Simulation summary

Experiment gives CsCl (Pm-3m) a shear modulus of 10.03 GPa (CsCl type, 298 K, Hill average from single-crystal constants, ultrasonic pulse), a Young's modulus of 25 GPa, a Poisson's ratio of 0.27 (cubic, polycrystal, 293 K), a C11 of 36.4 GPa (cesium chloride) and a C12 of 8.82 GPa (CsCl type, single crystal, 298 K). When alpha-CsCl in Pm-3m is calculated with rev-vdW-DF2, the isotropic shear modulus is 11.7 GPa, the isotropic Young's modulus is 29.1 GPa, the isotropic Poisson's ratio is 0.246, the elastic constant C11 is 38.0 GPa, the elastic constant C12 is 9.7 GPa and the elastic constant C13 is 9.7 GPa.
When Mn2SiO4 (Pnma) is measured, the shear modulus is 54.5 GPa (300 K, isotropic average) and the Poisson's ratio is 0.32 (single crystal, 295 K, Brillouin spectroscopy). When Mn2SiO4 olivine is calculated with LAK, the isotropic shear modulus is 52.5 GPa, the isotropic Young's modulus is 139 GPa, the isotropic Poisson's ratio is 0.322, the elastic constant C11 is 169 GPa, the elastic constant C12 is 93.0 GPa and the elastic constant C13 is 86.5 GPa.
In the lab, Cu3Au (Pm-3m) shows a C11 of 190.7 GPa (fcc, single crystal, ordered) and a C12 of 135 GPa (L1_2, single crystal, 298 K). In the lab, Cu3Au (fcc, Fm-3m) shows a Young's modulus of 114.74 GPa (polycrystal). When L12 Cu3Au in Pm-3m is calculated with HSEsol, the isotropic shear modulus is 49.0 GPa, the isotropic Young's modulus is 133 GPa, the isotropic Poisson's ratio is 0.358, the elastic constant C11 is 189 GPa, the elastic constant C12 is 139 GPa and the elastic constant C13 is 139 GPa.
We ran revPBE+D3 on skutterudite RhAs3 and found that its isotropic shear modulus is 78.9 GPa, its isotropic Young's modulus is 197 GPa, its isotropic Poisson's ratio is 0.252, its elastic constant C11 is 248 GPa, its elastic constant C12 is 74.9 GPa and its elastic constant C13 is 74.9 GPa.
In experiments on CuBr (F-43m), the C11 is 43.5 GPa and the C12 is 34.9 GPa. When γ-CuBr in F-43m is calculated with PBE0, the isotropic shear modulus is 11.7 GPa, the isotropic Young's modulus is 32.0 GPa, the isotropic Poisson's ratio is 0.373, the elastic constant C11 is 50.7 GPa, the elastic constant C12 is 37.5 GPa and the elastic constant C13 is 37.5 GPa.
We ran rVV10 on skutterudite CoAs3 and found that its isotropic shear modulus is 77.5 GPa, its isotropic Young's modulus is 186 GPa, its isotropic Poisson's ratio is 0.202, its elastic constant C11 is 222 GPa, its elastic constant C12 is 45.1 GPa and its elastic constant C13 is 45.1 GPa.
We ran LAK on gadolinium orthoferrite (FeGdO3) and found that its isotropic shear modulus is 83.5 GPa, its isotropic Young's modulus is 217 GPa, its isotropic Poisson's ratio is 0.297, its elastic constant C11 is 273 GPa, its elastic constant C12 is 134 GPa and its elastic constant C13 is 127 GPa.
We ran optB88-vdW on NaCl-type YbSe and found that its isotropic shear modulus is 40.9 GPa, its isotropic Young's modulus is 98.4 GPa, its isotropic Poisson's ratio is 0.204, its elastic constant C11 is 145 GPa, its elastic constant C12 is 10.8 GPa and its elastic constant C13 is 10.8 GPa.
Measurements on CsF (Fm-3m) find a shear modulus of 9.61 GPa (NaCl structure, polycrystal, 298 K, Voigt-Reuss-Hill average of single-crystal constants, from single-crystal elastic constants), a Young's modulus of 25.41 GPa (NaCl structure, polycrystal, 298 K, Voigt-Reuss-Hill average of single-crystal constants, from single-crystal elastic constants), a Poisson's ratio of 0.323 (NaCl structure, polycrystal, 298 K, Voigt-Reuss-Hill average of single-crystal constants, from single-crystal elastic constants), a C11 of 44.06 GPa (NaCl structure, single crystal, 298 K, adiabatic, ultrasonic) and a C12 of 13.8 GPa (NaCl structure, single crystal, 298 K, adiabatic, ultrasonic). When rock-salt CsF in Fm-3m is calculated with vdW-DF2, the isotropic shear modulus is 10.6 GPa, the isotropic Young's modulus is 27.9 GPa, the isotropic Poisson's ratio is 0.310, the elastic constant C11 is 49.3 GPa, the elastic constant C12 is 12.2 GPa and the elastic constant C13 is 12.2 GPa.
In experiments on CoLiO2 (R-3m), the shear modulus is 80 GPa (pulse-echo ultrasound), the Young's modulus is 198 GPa (pulse-echo ultrasound) and the Poisson's ratio is 0.24 (pulse-echo ultrasound). When O3-CoLiO2 is calculated with LAK, the isotropic shear modulus is 96.7 GPa, the isotropic Young's modulus is 241 GPa, the isotropic Poisson's ratio is 0.247, the elastic constant C11 is 394 GPa, the elastic constant C12 is 99.0 GPa and the elastic constant C13 is 64.8 GPa.
When Si2ON2 (Cmc21) is measured, the shear modulus is 100 GPa (ceramic, 99.6% dense), the Young's modulus is 220 GPa (ceramic, hot-pressed) and the Poisson's ratio is 0.2 (polycrystal, 100% dense, ultrasonic pulse-echo overlap and resonance). When Si2ON2 in #36 is calculated with optB88-vdW, the isotropic shear modulus is 93.6 GPa, the isotropic Young's modulus is 222 GPa, the isotropic Poisson's ratio is 0.186, the elastic constant C11 is 284 GPa, the elastic constant C12 is 62.6 GPa and the elastic constant C13 is 42.8 GPa.
When modified-fluorite RuO2 is calculated with vdW-DF-cx, the isotropic shear modulus is 157 GPa, the isotropic Young's modulus is 403 GPa, the isotropic Poisson's ratio is 0.281, the elastic constant C11 is 493 GPa, the elastic constant C12 is 214 GPa and the elastic constant C13 is 214 GPa.
When PrAlO3 in R-3c is calculated with optB86b-vdW, the isotropic shear modulus is 118 GPa, the isotropic Young's modulus is 294 GPa, the isotropic Poisson's ratio is 0.250, the elastic constant C11 is 354 GPa, the elastic constant C12 is 134 GPa and the elastic constant C13 is 96.1 GPa.
Measurements on Bi2Te3 (R-3m) find a shear modulus of 18 GPa (polycrystal, 300 K, resonant ultrasound), a Young's modulus of 47 GPa (polycrystal, 300 K, resonant ultrasound), a C11 of 68.47 GPa (single crystal, 300 K), a C12 of 21.8 GPa (280 K, ultrasound) and a C13 of 27.04 GPa (single crystal, 300 K, sound velocity). When tellurobismuthite (Bi2Te3) is calculated with HSE06+D3, the isotropic shear modulus is 26.3 GPa, the isotropic Young's modulus is 65.3 GPa, the isotropic Poisson's ratio is 0.242, the elastic constant C11 is 85.2 GPa, the elastic constant C12 is 20.8 GPa and the elastic constant C13 is 29.4 GPa.
We ran vdW-DF-cx on chalcopyrite GaCuSe2 and found that its isotropic shear modulus is 28.2 GPa, its isotropic Young's modulus is 74.3 GPa, its isotropic Poisson's ratio is 0.317, its elastic constant C11 is 91.2 GPa, its elastic constant C12 is 56.3 GPa and its elastic constant C13 is 56.3 GPa.
When W5B21 in #176 is calculated with revTPSS, the isotropic shear modulus is 254 GPa, the isotropic Young's modulus is 593 GPa and the isotropic Poisson's ratio is 0.167.
In experiments on Cr2NiO4 (Fd-3m), the C11 is 252 GPa (spinel) and the C12 is 140 GPa (spinel). We ran PBEsol on spinel Cr2NiO4 in #227 and found that its isotropic shear modulus is 37.3 GPa, its isotropic Young's modulus is 105 GPa, its isotropic Poisson's ratio is 0.412, its elastic constant C11 is 230 GPa, its elastic constant C12 is 183 GPa and its elastic constant C13 is 183 GPa.
In experiments on Ti2CS (P63/mmc), the shear modulus is 129 GPa (polycrystal, sound velocity), the Young's modulus is 293 GPa (polycrystal, sound velocity) and the Poisson's ratio is 0.16 (ultrasonic pulse-echo sound velocities). When Ti2CS in P63/mmc is calculated with vdW-DF3-opt2, the isotropic shear modulus is 140 GPa, the isotropic Young's modulus is 338 GPa, the isotropic Poisson's ratio is 0.203, the elastic constant C11 is 346 GPa, the elastic constant C12 is 102 GPa and the elastic constant C13 is 111 GPa.
Experimentally, CaZrO3 (Pnma) has a Young's modulus of 180 GPa (ceramic). When orthorhombic CaZrO3 in Pnma is calculated with PBE0, the isotropic shear modulus is 95.7 GPa, the isotropic Young's modulus is 241 GPa, the isotropic Poisson's ratio is 0.256, the elastic constant C11 is 313 GPa, the elastic constant C12 is 91.1 GPa and the elastic constant C13 is 117 GPa.
Measurements on TiBaO3 (Pm-3m) find a Young's modulus of 120 GPa (cubic, ceramic, above Tc), a C11 of 214 GPa (cubic) and a C12 of 140 GPa (cubic). Measurements on TiBaO3 (P4mm) find a Poisson's ratio of 0.31 (ceramic, density 5.5 g/cm3). Measurements on TiBaO3 (tetragonal, P4mm) find a shear modulus of 67 GPa (293 K, polycrystal average from single-crystal data). We ran PBE0 on cubic perovskite TiBaO3 and found that its isotropic shear modulus is 122 GPa, its isotropic Young's modulus is 301 GPa, its isotropic Poisson's ratio is 0.232, its elastic constant C11 is 322 GPa, its elastic constant C12 is 120 GPa and its elastic constant C13 is 120 GPa.
Measurements on GaP (F-43m) find a shear modulus of 55.3 GPa (isotropic average of measured elastic constants), a Young's modulus of 140 GPa, a Poisson's ratio of 0.305 (298 K), a C11 of 140.5 GPa (cubic) and a C12 of 62.5 GPa (cubic, single crystal). We ran B3LYP on zinc-blende GaP in #216 and found that its isotropic shear modulus is 56.5 GPa, its isotropic Young's modulus is 136 GPa, its isotropic Poisson's ratio is 0.207, its elastic constant C11 is 132 GPa, its elastic constant C12 is 50.4 GPa and its elastic constant C13 is 50.4 GPa.
In the lab, Ru (P63/mmc) shows a shear modulus of 172.6 GPa, a Young's modulus of 432 GPa (hcp), a Poisson's ratio of 0.25 (hcp), a C11 of 562.6 GPa (hcp, single crystal, 298 K, adiabatic), a C12 of 187.8 GPa (hcp, single crystal, 298 K, adiabatic) and a C13 of 167.3 GPa. We ran rev-vdW-DF2 on hexagonal close-packed Ru and found that its isotropic shear modulus is 203 GPa, its isotropic Young's modulus is 506 GPa, its isotropic Poisson's ratio is 0.243, its elastic constant C11 is 592 GPa, its elastic constant C12 is 192 GPa and its elastic constant C13 is 180 GPa.
Experiment gives Cr (Im-3m) a shear modulus of 115 GPa (polycrystal, 298 K), a Young's modulus of 279 GPa (293 K), a Poisson's ratio of 0.21 (293 K), a C11 of 346 GPa (single crystal) and a C12 of 67 GPa (bcc). We ran optB86b-vdW on bcc Cr and found that its isotropic shear modulus is 132 GPa, its isotropic Young's modulus is 328 GPa, its isotropic Poisson's ratio is 0.247, its elastic constant C11 is 479 GPa, its elastic constant C12 is 85.1 GPa and its elastic constant C13 is 85.1 GPa.
In experiments on MgO2H2 (P-3m1), the shear modulus is 33.4 GPa (Brillouin elastic constants), the C11 is 156.7 GPa (brucite, trigonal, single crystal, 300 K, Brillouin scattering), the C12 is 44.4 GPa (brucite (CdI2-type, trigonal), single crystal, 300 K, Brillouin spectroscopy) and the C13 is 12 GPa (brucite, trigonal, single crystal, 300 K, Brillouin scattering). When brucite MgO2H2 in #164 is calculated with LAK, the isotropic shear modulus is 42.7 GPa, the isotropic Young's modulus is 103 GPa, the isotropic Poisson's ratio is 0.203, the elastic constant C11 is 176 GPa, the elastic constant C12 is 49.6 GPa and the elastic constant C13 is 16.2 GPa.